At the DFT (LDA) level, GaAlAsSb in P3m1 (-2% biaxial strain parallel to (0001)) shows a calculated band gap of 0.3 eV.
According to DFT-r2SCAN, BaSrZr₂O₆ in Pmm2 (-1.5% biaxial strain parallel to (001)) (remark: doubtful) has a longest distance from O to its first shell of neighbours of 2.178 Å.
At the DFT-PBE level, ZrTi3Se8 in Cmmm (remark: without LO-TO splitting) shows a highest zone-center phonon of 289 cm-1.
At the DFT-PBEsol level, a two-dimensional structure of NbWS₄ shows a density of states within about 0.2 eV of the Fermi level of 0.450 states/eV per atom.
At the MACE-MPA-0 (machine-learned potential) level, Ta₅N₆ in P6₃/mcm shows a volume of 11 Å³/atom. When Ta5N6 (P63/mcm) is measured, the volume is 10.92 Å³/atom (diffraction).
At the DFT-r2SCAN level, AgAu₇ in Fm3̄m shows a calculated band gap of 0.0 eV.
According to DFT-HSE06, hexagonal gallium phosphide has a calculated smallest direct gap of 1.982 eV. Experimentally, GaP (wurtzite, P63mc) has a band gap of 2.13 eV (nanostructure, 4 K).
According to DFT-r2SCAN, Hf₂ZrTi₂N₅ in R3m (+1.5% biaxial strain parallel to (0001)) has a density of states within about 0.2 eV of the Fermi level of 0.331 states/eV per atom.
At the DFT-r2SCAN level, Sr2NiMoO6 in I4/m shows a largest spin moment on one atom of 1.670 μB. Experimentally, Sr2NiMoO6 (I4/m) has an ordered moment of 1.88 μB (for Ni, at 20 K, by neutron diffraction, on a powder).
According to DFT-r2SCAN, L12 Pt3Fe in Pm-3m (remark: not the ground state) has a density of states within about 0.2 eV of the Fermi level of 0.741 states/eV per atom, a mean Fermi velocity of 4.270 10⁵ m/s, a spin polarisation near the Fermi level of -23.90 % and a largest spin moment on one atom of 3.511 μB. Measurements on it find an ordered moment of 3.3 μB (Cu3Au type, for Fe, 0 K, saturation moment).
According to DFT-PBE, ZnS in P63mc (on the lattice of ZnSe) (remark: without LO-TO splitting) has a highest zone-center phonon of 259 cm-1. In the lab, unstrained ZnS (F-43m) shows a highest zone-centre phonon of 277 cm⁻¹ (Raman scattering at room temperature).
According to HSE06@PBE, a sheet of Bi2Te2Se (+0.75% biaxial strain in its plane) has a calculated smallest direct gap of 1.619 eV.